WC gives ScNbO4 (P-4m2) (on the lattice of YNbO4) a calculated energy gap of 1.91 eV. In the lab, unstrained ScNbO4 (monoclinic wolframite-type, P2/c) shows a band gap of 4.8 eV (powder, UV-vis diffuse reflectance).

PBEsol predicts that wurtzite GaP (P6_3mc) (-2.4% uniaxial strain along [0001]) (remark: without LO-TO splitting) has a highest-frequency Γ mode without LO–TO splitting of 383 cm^-1. As measured, unstrained GaP (zinc blende, F-43m) has a highest zone-centre phonon of 367 cm⁻¹ (Raman spectroscopy).

PBEsol gives ZnCl2 (Ibam) a calculated minimum vertical band gap of 4.011 eV.

MACE-MPA-0 (machine-learned potential) predicts that ZrSi2Ge3 (I-4m2) has an E_form of 0.18 eV/atom.

PBEsol gives HfZrSi2O8 (C222) (remark: doubtful) a harmonic mean of the directional hole effective masses of 5.355 m₀.

PBEsol predicts that Hf2Nb2CN3 (R-3m) has an electronic density of states near the Fermi level (within about 0.2 eV) of 0.341 states/eV per atom.

r2SCAN gives Li2SiO3 (Cmc2_1) a harmonic mean of the directional hole effective masses of 2.406 m₀.

MACE-MPA-0+D3(BJ) (machine-learned potential) predicts that AlCl3 (C2/m) has a volume of 22.9 A^3/atom. When it is measured, the volume is 22.09 Å³/atom (diffraction).

PBEsol predicts that TaNbN2 (Imm2) has a harmonic mean of the directional hole effective masses of 0.156 m₀, an isotropic shear modulus μ (Hill approximation) of 259.8 GPa, a VRH-averaged elastic modulus E of 625.1 GPa, a polycrystalline Poisson's ratio ν (Hill average) of 0.203 and a v_L (polycrystal) of 7.698 km/s.

PBE gives Ag (C2/m) (-1.2% biaxial strain in the (001) plane) a calculated energy gap of 0.00 eV. As measured, unstrained Ag (Fm-3m) has a band gap of 0 eV (a metal, no gap).

LDA gives Mn4Co4CN (P4/mmm) (at 1.5 GPa) (remark: doubtful) a volume of 9.5 A^3/atom.

PBE predicts that Ba3Nb2SnO9 (Cmmm) (on the lattice of Ba3Ti2SnO9) has an average distance from each atom to its closest neighbor of 2.198 angstrom and an average distance from the Nb site to its 6 nearest neighbors of 2.031 angstrom.